DFT results

C4H5NO4S in P-1 by MACE-MPA-0+D3(BJ) (machine-learned potential) → average volume per atom 11 Å^3/atom [expt.: volume 10.29 Å³/atom (150 K, diffraction)]